r2SCAN+U gives CuV3P4O16 (#6) a magnetic moment on the copper atom of -0.71 μB.

DFT (r2SCAN) gives PtFe2Ge (#123) a magnetic moment on the iron atom of 2.98 μB, a magnetic moment on the platinum atom of 0.12 μB and a magnetic moment on the germanium atom of -0.08 μB.

r2SCAN+U predicts that RbYPuBr6 (P-31c) has a magnetic moment on the yttrium atom of 0.03 μB and a magnetic moment on the plutonium atom of 5.55 μB.

r2SCAN+U gives MoW3Tl2O12 (#12) a magnetic moment on the molybdenum atom of 1.07 μB.

r2SCAN+U gives RhNiNaCl6 (#163) a magnetic moment on the nickel atom of 1.68 μB and a magnetic moment on the chlorine atom of 0.04 μB.

r2SCAN+rVV10 predicts that UScBa3S6 (#167) has a magnetic moment on the scandium atom of 0.09 μB and a magnetic moment on the uranium atom of 2.47 μB.

r2SCAN+U gives NpIn2RbI6 (#146) a magnetic moment on the neptunium atom of 3.87 μB.

r2SCAN+U+rVV10 gives VSrKCl6 (#163) a magnetic moment on the vanadium atom of 1.76 μB.

r2SCAN+U gives NiCo2Ti3P6O24 (#146) a magnetic moment on the nickel atom of -1.73 μB.

DFT (r2SCAN) gives Al2Rh2CoMnTi2 (#115) a magnetic moment on the titanium atom of -0.17 μB, a magnetic moment on the manganese atom of 3.37 μB and a magnetic moment on the cobalt atom of -1.53 μB.

DFT (r2SCAN) predicts that PaLi2Cl6 (#136) has a magnetic moment on the protactinium atom of 0.93 μB.

DFT (r2SCAN) gives Rb2Na(CO3)2 (R-3m) a magnetic moment on the oxygen atom of 0.11 μB.

DFT (r2SCAN) gives AlK2F6 (#164) a magnetic moment on the fluorine atom of 0.16 μB.

DFT (r2SCAN) predicts that In2ScLa2 (#71) has a magnetic moment on the lanthanum atom of 0.19 μB and a magnetic moment on the scandium atom of 0.26 μB.

DFT (r2SCAN) gives Cu2CeLaGe2 (#164) a magnetic moment on the cerium atom of 0.97 μB.

DFT (r2SCAN) gives CrCo3Ni12 (P4/mmm) a magnetic moment on the chromium atom of 2.65 μB.

DFT (r2SCAN) predicts that RhPd2O6 (#136) has a magnetic moment on the palladium atom of 0.10 μB and a magnetic moment on the rhodium atom of 0.57 μB.

r2SCAN+rVV10 gives PuCsGeTe3 (#11) a magnetic moment on the plutonium atom of 4.95 μB.

DFT (r2SCAN) gives GaPd14Cr (#123) a magnetic moment on the chromium atom of 3.28 μB.

r2SCAN+U gives NpTl2I2Br4 (#12) a magnetic moment on the neptunium atom of 3.02 μB, a magnetic moment on the iodine atom of -0.04 μB and a magnetic moment on the bromine atom of -0.03 μB.

r2SCAN+U gives Ba2FeCmO6 (#225) a magnetic moment on the iron atom of 3.68 μB, a site-projected magnetic moment of curium of 5.57 μB and a magnetic moment on the oxygen atom of -0.03 μB.

Experiment gives SnTiCo2 (Fm-3m) an ordered moment of 1.03 μB (for Co, Moment per Co). DFT (r2SCAN) gives SnTiCo2 (#194) a magnetic moment on the cobalt atom of 1.22 μB and a magnetic moment on the titanium atom of -0.24 μB.

DFT (r2SCAN) gives ZnKFr2F6 (#225) a magnetic moment on the zinc atom of 0.27 μB and a magnetic moment on the fluorine atom of 0.12 μB.

DFT (r2SCAN) gives Al3Cr2Mo4C3 (#15) a magnetic moment on the chromium atom of 2.00 μB.